{"formula": "Ba9In4N", "sg": "I4/m", "xc": "DFT (r2SCAN)", "theoretical energy gap [eV]": 0.0}
{"formula": "Cm₄O₃Br₄", "sg": "No. 25", "xc": "hybrid DFT (HSE06)", "theoretical energy gap [eV]": 1.2}
{"formula": "CaLaAg₃", "sg": "No. 63", "xc": "DFT (r2SCAN)", "theoretical energy gap [eV]": 0.0}
{"formula": "Gd2ZnPo2O6(SO4)2", "sg": "P-1", "xc": "hybrid DFT (HSE06)", "theoretical energy gap [eV]": 5.4}
{"formula": "Na₃GaRh₂O₆", "sg": "No. 12", "xc": "hybrid DFT (HSE06)", "theoretical energy gap [eV]": 3.8}
{"formula": "KPb2(CO3)2F", "sg": "P63/mmc", "xc": "hybrid DFT (HSE06)", "theoretical energy gap [eV]": 4.5, "observed": "band gap = 3.9 eV (UV-vis absorption edge)"}
{"formula": "PuCl₂", "sg": "No. 164", "xc": "hybrid DFT (HSE06)", "theoretical energy gap [eV]": 0.0}
{"formula": "HgNiPuO₆", "sg": "No. 15", "xc": "hybrid DFT (HSE06)", "theoretical energy gap [eV]": 2.3}
{"formula": "C₁₆H₁₆N₆", "sg": "No. 14", "xc": "hybrid DFT (HSE06)", "theoretical energy gap [eV]": 1.4}
{"formula": "C₈H₇I₂NS₂", "sg": "No. 33", "xc": "r2SCAN+rVV10", "theoretical energy gap [eV]": 1.9}
{"formula": "SrYAgSe₃", "sg": "No. 12", "xc": "hybrid DFT (HSE06)", "theoretical energy gap [eV]": 1.5}
{"formula": "K₅FeO₄", "sg": "No. 61", "xc": "hybrid DFT (HSE06)", "theoretical energy gap [eV]": 3.4}